Simulation summary

| Formula | Space group | Case | Method | Computed Eg (direct) [eV] | experiment |
|---|---|---|---|---|---|
| aktashite (Cu6Hg3As4S12) | - | uniaxial strain ∥ [0001]: +1.5% | GGA-PBEsol | 0.176 | - |
| Br1 Cs1 I1 K1 | P4mm, #99 | - | HSE06@PBE | 5.027 | - |
| lanthanum lead tantalum oxide (LaPb2TaO6) | Pmm2, #25 | - | HSE06 | 3.042 | - |
| S1 Sb2 Se1 Te1 | - | atomically thin sheet | HSE06@PBE | 1.565 | - |
| Ge2 Hf1 O8 Si1 | Cmmm, #65 | - | GGA-PBE | 2.374 | - |
| tantalum vanadium oxide (Ta3VO10) | Pm, #6 | pressurized to 12 GPa | PBEsol+U | 1.958 | - |
| lithium nitride (Li3N) | P6/mmm, #191 | - | GW (G0W0 from PBEsol) | 2.065 | - |
| Ga4SeS3 | P3m1 | - | LDA | 1.172 | - |
| Hf1 S1 Se1 | - | atomically thin sheet, biaxially strained in plane by +2.4% | HSE06@PBE | 2.009 | - |
| ScGaN2 | P3m1 | on the lattice of InGaN2 | r2SCAN+rVV10 | 2.485 | - |
| I7 Se1 Ta3 | P6_3mc, #186 | pressurized to 8 GPa | PBE0@PBE | 1.893 | - |
| cubic spinel ZnIn2O4 | - | - | HSE03 | 2.736 | - |
| ordered Ta1.5Nb0.5O5 | Amm2, #38 | uniaxial strain ∥ [100]: +1% | r2SCAN+SOC | 3.186 | - |
| yttrium aluminum oxide (YAlO3) | P3m1, #156 | - | GW (G0W0 from LDA) | 4.801 | - |
| ordered PbS0.6Se0.4 | R-3m, #166 | - | HSE06 | 0.709 | - |
| Mo1 S1 Te1 | R3m, #160 | uniaxial strain ∥ [1-100]: -1% | rVV10 | 1.355 | - |
| wurtzite ZnS | P6_3mc, #186 | - | PBE0@PBE | 4.199 | band gap = 3.91 eV (2H, 2 K, gap at Gamma) |
| cadmium magnesium zinc sulfide (Cd2MgZnS4) | P222_1, #17 | - | SCAN | 2.316 | - |
| ordered Hf0.5Zr0.5Se2 | - | atomically thin sheet | LDA | 0.325 | - |
| HfSnSe4 | P-3m1 | +1.6% biaxial strain in the (0001) plane | optB88-vdW | 1.080 | - |
| Hf1 O4 Si1 | Cmmm, #65 | biaxially strained by -1% in the (001) plane | r2SCAN+rVV10 | 2.466 | - |
| BiSbSTe2 | R3m | - | HSE06 | 0.470 | - |
| In2GaAlP4 | P-4m2 | -1% biaxial strain in the (001) plane | r²SCAN | 1.794 | - |
| Ge1 O8 Si1 Sn2 | I-4, #82 | - | HSE06@PBE | 3.414 | - |
| fluorite CaF2 | - | biaxially strained by +2.4% in the (001) plane | HSE06@PBE | 9.411 | unstrained CaF2 (Fm-3m): smallest direct gap = 12.1 eV (far-UV reflectance) |
| Sn3S5Se | P3m1 | +1.5% uniaxial strain along [0001] | HSE06@PBE | 1.944 | - |
| ordered Mg0.8Zn0.2O | I4/m, #87 | biaxially strained by -1% in the (001) plane | GGA-PBEsol | 3.945 | - |
| I3 S2 Sb1 Sn2 | Cmc2_1, #36 | - | LDA | 0.574 | I3 S2 Sb1 Sn2 (orthorhombic, Cmcm): band gap = 1.77 eV |
| Ge1 Pb1 S1 Se1 | Pmn2_1, #31 | [001], [100] shear strain component = +1.5% | GGA-PBEsol | 0.364 | - |
| Cu2GaAlO4 | P-3m1 | +3.6% biaxial strain in the (10-10) plane | B3LYP | 4.124 | - |
| MgIn2GeO6 | P-6m2 | at 6 GPa | HSE06@PBE | 2.080 | - |
| H1 In1 O2 | Pmn2_1, #31 | pressurized to 10 GPa | PBE+D3(BJ) | 2.286 | H1 In1 O2 (Pmn21): optical gap = 3.7 eV (at an unstated temperature, by diffuse reflectance, on a powder) |